Calculated properties

With mTASK, we obtain for ScSeH (P-6m2) an orientationally averaged effective hole mass (harmonic average) of 0.208 m_e. Calculations on NaRuF6 (R-3) with r²SCAN (remark: doubtful) yield an orientationally averaged effective hole mass (harmonic average) of 5.270 m_e. With HSE, we obtain for Hf₃FeRh₂ (P4/mmm) (remark: doubtful: the cell isn't fully relaxed) a net magnetic moment μ of 0.30 Bohr magnetons per atom. Calculations on ordered Mg₀.₈Cd₀.₂S₀.₂Se₀.₈ (Imm2) with DD-RSH-CAM yield a theoretical electronic band gap of 3.96 eV. Calculations on KLi₂As (R3m) with GGA-PBEsol (remark: doubtful: the gap is so narrow that the bands may be inverted) yield an orientationally averaged effective hole mass (harmonic average) of 0.505 m_e. With optB88-vdW, we obtain for ordered Ba₀.₂₅Sr₀.₂₅Ca₀.₅S₂ (P2) a ΔE_f of -1.61 eV atom⁻¹. Calculations on NbW₂Mo₂C₅ (P3m1) with MACE-MPA-0 (machine-learned potential) yield a Hill-averaged shear modulus G_H of 167.3 GPa, a Hill Young's modulus E_H of 441.0 GPa, a stiffness matrix element C11 of 632.0 GPa, a stiffness matrix element C12 of 270.5 GPa, a stiffness matrix element C13 of 269.1 GPa and a stiffness matrix element C33 of 773.4 GPa. Calculations on Al₃B₂As₅ (Imm2) with PET-OMat-S (machine-learned potential) yield a ΔE_f of -0.15 eV atom⁻¹. With r²SCAN, we obtain for Nb₂CrMn (Fm-3m) an average DOS within approximately ±0.2 eV of the Fermi level of 0.821 states/eV per atom and an average v_F of 3.983 10⁵ m/s. With DFT-LDA, we obtain for CoSnPb (Ima2) a ΔE_f of 0.05 eV atom⁻¹. Calculations on Rb₂PbCd₂S₄ (C2/m) with PET-MAD-S 1.6 (machine-learned potential) yield a Hill-averaged shear modulus G_H of 14.66 GPa, a Hill Young's modulus E_H of 37.61 GPa, a polycrystalline Poisson's ratio ν (Hill average) of 0.283, an aggregate compressional wave velocity V_P of 3.209 km s⁻¹, a transverse sound velocity v_t of the polycrystalline aggregate of 1.766 km s⁻¹ and a Debye temperature from elastic constants of 191.4 K. With HSE, we obtain for WMoRu2 (Pmmm) a transverse sound velocity v_t of the polycrystalline aggregate of 2.964 km s⁻¹ and a Debye temperature from elastic constants of 406.7 K. With HSE, we obtain for wolframite InTaO4 (P2/c) (+4.5% shear strain between [100] and [010]) a theoretical electronic band gap of 5.30 eV. With GGA-PBEsol, we obtain for TiMoPtAl₃ (Amm2) a theoretical electronic band gap of 0.00 eV. With TPSS, we obtain for B2 FeSi (+2% biaxial strain parallel to (110)) a theoretical electronic band gap of 0.00 eV. As measured, unstrained FeSi (P213) has a band gap of 0.06 eV (electrical transport). With HSE, we obtain for BaSrAuP (F-43m) a stiffness matrix element C44 of 16.85 GPa, a polycrystalline Poisson's ratio ν (Hill average) of 0.268, an aggregate compressional wave velocity V_P of 3.377 km s⁻¹, a transverse sound velocity v_t of the polycrystalline aggregate of 1.903 km s⁻¹ and a Debye temperature from elastic constants of 205.8 K. Calculations on VCo₃Si₄ (R3) with GGA-PBEsol yield a stiffness matrix element C33 of 324.4 GPa, a stiffness matrix element C44 of 94.70 GPa, a polycrystalline Poisson's ratio ν (Hill average) of 0.304, an aggregate compressional wave velocity V_P of 7.300 km s⁻¹, a transverse sound velocity v_t of the polycrystalline aggregate of 3.874 km s⁻¹ and a Debye temperature from elastic constants of 575.1 K. Calculations on Mg2SeTe (P3m1) (-1.5% biaxial strain in the (0001) plane, other dimensions held) with CHGNet 0.3.0 (machine-learned potential) yield an E_strain of 2.967 meV/atom and an average in-plane normal stress (+ tensile, − compressive) of -1.004 GPa. Calculations on BeHg₃S₂Se₂ (Fmm2) (+1% biaxial strain parallel to (001)) with GGA-PBEsol yield a volume per atom of 23.6 Å³/atom. Calculations on Zr₆CuSn (Pm-3) with DFT-LDA yield a ΔE_f of -0.23 eV atom⁻¹. Calculations on WTi₃SSe₇ (P3m1) (using the WMo₃SSe₇ cell parameters) with rVV10 (remark: without LO-TO splitting) yield a highest optical phonon frequency at Γ of 376 cm-1. With GGA-PBEsol, we obtain for CsBaIrH₆ (F-43m) a Hill-averaged shear modulus G_H of 9.08 GPa, a Hill Young's modulus E_H of 24.79 GPa, a stiffness matrix element C11 of 48.02 GPa, a stiffness matrix element C12 of 22.09 GPa and a stiffness matrix element C44 of 7.13 GPa. With GGA-PBEsol, we obtain for orthorhombic tridymite (SiO₂) (C222₁) (at p = 1.5 GPa) a theoretical smallest direct gap of 5.703 eV. Measurements on SiO2 (P42/mnm) at ambient pressure find an optical gap of 8.75 eV (single crystal, 290 K, optical absorption threshold). Calculations on LaTi₂Zn (P4/mmm) (using the LaSc₂Zn cell parameters) with GGA-PBEsol yield a theoretical electronic band gap of 0.00 eV. With DD-r2SCANH, we obtain for Ca₄AsSe₂Cl (I4/mmm) (using the Ca₄AsS₂Cl cell parameters) a theoretical electronic band gap of 2.45 eV. Calculations on β-Lu₂Si₂O₇ (biaxially strained by +3% in the (100) plane, cell otherwise fixed) with r²SCAN yield a lowest zone-centre optic mode frequency (negative when imaginary) of 90.81 cm-1, an orientationally averaged electronic relative permittivity ε_r,∞ of 3.075 and a direction-averaged n(0) of 1.753. Experimentally, Lu2Si2O7 (C2/m) has a refractive index of 1.74 (Ce-doped). Calculations on HfSnSSe₃ (P3m1) (at p = 2 GPa) with HSE06+D3 yield a theoretical electronic band gap of 0.88 eV. Calculations on IrRh₄Al₅ (P4/m) with r²SCAN yield a unit-cell edge length a of 6.664 Å, a lattice parameter c of 2.982 Å, a mass density of 9.263 g cm⁻³ and an average nearest-neighbour interatomic distance of 2.578 Å. With PET-OMat-S (machine-learned potential), we obtain for PbMgZn₂Se₂Te₂ (Cm) a volume per atom of 28.1 Å³/atom. With PET-OMat-S (machine-learned potential), we obtain for KLi₂Sb (R3m) (remark: without LO-TO splitting) a highest optical phonon frequency at Γ of 382 cm-1. Calculations on InVO₄-III (ε_[100] = -0.8%, uniaxial) with GGA-PBEsol yield a theoretical electronic band gap of 3.15 eV. With B3PW91, we obtain for SiSe₂ (P-3m1) (using the SiS₂ cell parameters) a theoretical electronic band gap of 1.09 eV. In the lab, unstrained SiSe2 (phase not stated) shows a band gap of 2.4 eV.